LDA gives a Si dopant on an Al site (Si_Al) in AlB2 in No. 191 (1 in 8) (remark: doubtful: it includes the strain energy of another functional's geometry) an energy of substitution of 1.84 eV.
r²SCAN gives the SrCo2Ga2 (100) surface in No. 139 (6.2 Å film) a mean NN distance of 2.502 angstrom, a vertical distance between the film's topmost and bottommost nuclei of 4.531 angstrom and a shortest nearest-neighbor distance of 2.268 angstrom.
r²SCAN gives Ru substituting for Rh in Rh2Pd in I4/mmm (1 in 18) a lattice parameter a of 2.713 angstrom, a cell parameter along the c axis of 11.51 angstrom, a ⟨d_NN⟩ (dopant site, 12-fold coordination) of 2.686 angstrom and a ΔV_atom/V_atom of -0.054 %.
mBEEF gives a neutral Hg-on-Cu antisite in CuHgF5 in P-1 (28-atom cell, from the pure elements) (remark: doubtful: it includes the strain energy of another functional's geometry) a formation energy of 2.54 eV.
vdW-DF-C09 predicts that La6Rh2CoAu in No. 146 has a N(E) within ~0.4 eV of E_F of 0.861 states/eV per atom.
r²SCAN predicts that CaIr2Sn2 in No. 67 has a N(E) within ~0.4 eV of E_F of 0.447 states/eV per atom.
HSE gives Sr2Pt4Si3 in No. 119 (remark: doubtful: it includes the strain energy of another functional's geometry) a formation enthalpy of -0.93 eV atom⁻¹.
r²SCAN predicts that a Fe dopant on a Cu site (Fe_Cu) in La2Cu2O5 in No. 55 (1 in 8) has a N(E) within ~0.4 eV of E_F of 0.151 states/eV per atom and a largest atomic spin magnetic moment of 3.673 Bohr magnetons.
rev-vdW-DF2 gives LaBiO2I2 in P4mm a calculated band gap of 1.52 eV.
EAM (force field) gives Pd4Pt2CoAl2 in No. 8 (remark: doubtful: it relaxed to a cell whose proportions differ from the given one's by over 8%) a Hill-averaged shear modulus G_H of 58.54 GPa, a polycrystalline Young's modulus (Hill) of 160.0 GPa, a maximum zone-centre vibrational frequency of the computational cell of 302.6 1/cm, a Hill-averaged Poisson ratio of 0.367, an isotropic aggregate V_P of 4.853 km/s and a transverse acoustic velocity v_T in polycrystalline form of 2.226 km/s.
DD-PBE0 gives CdZnSSe in Pm a calculated largest spacing between adjacent energy levels near the Fermi level of 1.919 eV and a calculated gap between the highest occupied and lowest unoccupied levels of 1.919 eV. When Cd0.5Zn0.5S0.5Se0.5 (wurtzite, P63mc) is measured, the band gap is 2.45 eV (film, 300 K, optical transmission).
r²SCAN+rVV10 predicts that Bi substituting for Ga in wurtzite GaAs in P63mc (1 in 18) (remark: doubtful: it includes the strain energy of another functional's geometry) has an energy of substitution of 2.42 eV.
r²SCAN gives a Zn dopant on an Ag site (Zn_Ag) in Au6AgSn5 in No. 6 (1 in 4) a N(E) within ~0.4 eV of E_F of 0.343 states/eV per atom.
HSE12 gives MoRh2Ni in No. 38 a N(E) within ~0.4 eV of E_F of 0.447 states/eV per atom.
SevenNet-l3i5 (machine-learned potential) predicts that Mg4Pt4ZnIn3 in No. 215 has a transverse acoustic velocity v_T in polycrystalline form of 1.071 km/s and a Debye temperature derived from elastic moduli of 131.5 K.
DD-r²SCANH gives a Mn dopant on a Ge site (Mn_Ge) in orthorhombic MgGeN2 in No. 33 (1 in 8) a calculated gap between the highest occupied and lowest unoccupied levels of 2.377 eV, a total magnetic moment per cell of 3 Bohr magnetons and a largest atomic spin magnetic moment of 2.983 Bohr magnetons.
GGA-PBEsol gives Ta5Ge in No. 65 a mean atomic volume of 17.2 Å³/atom.
r²SCAN0 gives two-layer pseudowollastonite (CaSiO3) a calculated largest spacing between adjacent energy levels near the Fermi level of 7.601 eV and a calculated gap between the highest occupied and lowest unoccupied levels of 7.601 eV.
HISS gives the ordered Zr0.5Ti0.5GeO4 (010) surface in No. 35 (9.8 Å film) a VBM depth below vacuum of 8.80 eV.
HSE predicts that the Tl5BiSe4 (110) surface in No. 12 (8.3 Å film) has an electron affinity χ of 2.84 eV.
HSE gives B2AsP in No. 26 a ρ of 4.233 g/cm3, a mean NN distance of 1.978 angstrom, an average distance from P to its 4 nearest neighbors of 1.967 angstrom and an average distance from As to its 4 nearest neighbors of 2.054 angstrom.
GGA-PBEsol gives Ta4Nb3N7 in P-6m2 a Hill-averaged shear modulus G_H of 259.8 GPa, a polycrystalline Young's modulus (Hill) of 625.6 GPa, an elastic stiffness coefficient c11 of 677.0 GPa, an elastic stiffness coefficient c12 of 185.1 GPa and an elastic stiffness coefficient c13 of 153.4 GPa.
GGA-PBEsol predicts that HfZr6N7 in No. 12 has a N(E) within ~0.4 eV of E_F of 0.309 states/eV per atom.
LDA gives a Ga dopant on a Pt site (Ga_Pt) in L12-ordered CoPt3 (16.7% Ga) a N(E) within ~0.4 eV of E_F of 1.259 states/eV per atom, a degree of spin polarisation around E_F of -43.46 %, a total magnetic moment per cell of 4.117 Bohr magnetons and a largest atomic spin magnetic moment of 1.544 Bohr magnetons.
vdW-DF2 gives a neutral Cu-on-Ca antisite defect (Cu_Ca) (3-fold site) in SrCa2Cu2 in No. 9 (30-atom cell) a N(E) within ~0.4 eV of E_F of 0.645 states/eV per atom.
HSE gives a neutral Ti-on-Zr antisite defect (Ti_Zr) in ordered Zr0.5Ti0.5PdCuAl in No. 115 (32-atom cell, from the pure elements) (remark: doubtful: it includes the strain energy of another functional's geometry) a formation energy of 0.36 eV.
GGA-PBEsol predicts that the (100) surface of MnCu4S5 in I-4 (16.2 Å film) has a surface energy of 0.54 J m⁻².
GGA-PBEsol predicts that a neutral O monovacancy (V_O) in Sr2OsO6 in No. 147 (27-atom cell) (remark: doubtful: the moment doesn't fit the electron count, so bands are partly filled on this k-mesh) has a calculated largest spacing between adjacent energy levels near the Fermi level of 1.004 eV and a calculated gap between the highest occupied and lowest unoccupied levels of 0.000 eV.
r²SCAN+D3(BJ) predicts that Hf2Se3 in No. 11 has a mean atomic volume of 22.7 Å³/atom.
GGA-PBEsol gives Zr2TaNb3N2 in Imma a formation enthalpy of -0.93 eV atom⁻¹.
r²SCAN predicts that the (11-20) surface of Sc2Zr3Zn2 in R3m (4.8 Å film) (remark: doubtful: the average over energy may be far from the value at the Fermi level itself, and can even change the other way) has a N(E) within ~0.2 eV of E_F of 1.216 states/eV per atom.
r²SCAN+rVV10 gives Ti3Ru in No. 225 a N(E) within ~0.4 eV of E_F of 0.841 states/eV per atom, a degree of spin polarisation around E_F of -1.36 % and a largest atomic spin magnetic moment of 1.359 Bohr magnetons.